formula	symmetry	system	observed	functional	remark	mean atomic volume [A^3/atom]
cubic MnCo<sub>2</sub>Ge	Fm-3m, cubic	-	-	AM05	-	11.3
marcasite-type osmium diphosphide	-	+0.8% [010] uniaxial strain	unstrained OsP2 (Pnnm): volume 14.64 Å³/atom (diffraction)	DFT-PBE	-	15.0
Ag2InSbO5	P4mm	-	-	DFT (r2SCAN)	-	14.4
cubic cuprous oxide	Pn-3m, cubic	biaxial ε<sub>∥</sub> = +2%, (111) plane	unstrained Cu2O (Pn-3m): volume 12.97 Å³/atom (diffraction)	PET-MAD-S 1.6 (machine-learned potential)	-	12.8
hexagonal ordered Ta<sub>0.5</sub>Nb<sub>0.5</sub>N	P-6, hexagonal	-	-	DFT-PBEsol	-	11.2
cubic silicon	Ia-3, cubic	-	volume 18.26 Å³/atom (diffraction)	SCC-DFTB (tight binding)	-	18.5
orthorhombic ordered GaTe<sub>0.5</sub>S<sub>0.5</sub>	Fmmm, orthorhombic	-	-	DFT (r2SCAN)	-	25.5
trigonal TaPb<sub>2</sub>CGe<sub>2</sub>	P3m1, trigonal	-	-	PET-OMAD-S (machine-learned potential)	doubtful: it relaxed to a cell whose proportions differ from the given one's by over 8%	21.5
orthorhombic Zr<sub>2</sub>Ag	Cmcm, orthorhombic	-	Zr2Ag (I4/mmm): volume 21.08 Å³/atom (diffraction)	EAM (force field)	doubtful: it relaxed to a cell whose proportions differ from the given one's by over 8%	21.4
tetragonal Pb<sub>3</sub>Sn<sub>2</sub>Se<sub>2</sub>Te<sub>3</sub>	I4mm, tetragonal	-	-	DFT-PBE	-	32.7
cubic Pb<sub>2</sub>ZrFeO<sub>6</sub>	Fm-3m, cubic	-	-	SevenNet-l3i5 (machine-learned potential)	-	13.3
monoclinic MgCd<sub>2</sub>SeTe<sub>2</sub>	Cm, monoclinic	-1.5% [010] uniaxial strain	-	r²SCAN+D4	-	31.9
trigonal Pb<sub>2</sub>CGe	P3m1, trigonal	-	-	DFT-PBEsol	-	24.5
RhAl2	P4/mmm	-	-	PW91	-	17.0
GeSb2Se4	I-4m2	-	-	DFT-PBEsol	-	25.4
rock-salt SnAs	Fm-3m	-	-	PET-MAD-S 1.6 (machine-learned potential)	-	23.9
1T-vanadium ditelluride	P-3m1, trigonal	-	VTe2 (C2/m): volume 24.47 Å³/atom (diffraction)	PBE+D3(BJ)	-	23.3
orthorhombic AlB<sub>3</sub>P<sub>4</sub>	Imm2, orthorhombic	under an applied pressure of 2 GPa	-	PBE+D3(BJ)	-	15.8
LuNi5	P6/mmm	-	volume 13.39 Å³/atom (diffraction)	DFT-PBE	-	13.4
orthorhombic manganese silicon nitride	Pna2<sub>1</sub>, orthorhombic	-	volume 10.83 Å³/atom (diffraction)	DFT-PBE	-	10.8
orthorhombic yttrium orthoaluminate	Pnma, orthorhombic	-	YAlO3 (P63/mmc): volume 12.34 Å³/atom (diffraction)	MACE-MPA-0 (machine-learned potential)	-	10.5
orthorhombic ordered Sr<sub>0.5</sub>Ca<sub>0.5</sub>SnO<sub>3</sub>	Imm2, orthorhombic	-	-	SevenNet-l3i5+D3(BJ) (machine-learned potential)	-	13.1
cubic tin diselenide	Pa-3, cubic	-	SnSe2 (P-3m1): volume 25.64 Å³/atom (diffraction)	PBE+D3(BJ)	-	25.0
monoclinic ordered Si<sub>0.125</sub>Ge<sub>0.875</sub>	Cm, monoclinic	biaxial ε<sub>∥</sub> = -1%, (010) plane	-	DFT-PBE	-	23.1
cubic lead zirconate	-	-	PbZrO3 (Pbam): volume 14.27 Å³/atom (100 K, diffraction)	CHGNet 0.3.0 (machine-learned potential)	-	14.9
trigonal WTa<sub>3</sub>Se<sub>2</sub>Te<sub>6</sub>	P3m1, trigonal	-	-	rev-vdW-DF2	-	25.3
cubic InAlO<sub>3</sub>	Pm-3m, cubic	-	-	DFT-PBE	-	10.3
Ti9Nb	P-6m2	-	-	DFT-PBEsol	-	16.8
cubic CSiO<sub>4</sub>	F-43m, cubic	-	-	DFT-PBE	-	13.5
trigonal ordered WS<sub>1.5</sub>Te<sub>0.5</sub>	P3m1, trigonal	-	-	PBE+D3(BJ)	-	18.8
monoclinic Ta<sub>3</sub>WC<sub>4</sub>	C2/c, monoclinic	+0.8% [100] uniaxial strain	-	DFT (LDA)	-	10.7
orthorhombic perovskite barium titanate	-	biaxial ε<sub>∥</sub> = +2.4%, (100) plane	unstrained BaTiO3 (Amm2): volume 12.87 Å³/atom (diffraction)	DFT (r2SCAN)	-	13.6